Calculated properties

crystal	symmetry	method	volume [Å³/atom]	experimental value
orthorhombic GeIrNb	No. 62	r²SCAN	15.6	volume = 15.52 Å³/atom (diffraction)
tetragonal Mn2SbTeTl	No. 107	r²SCAN	29.0	-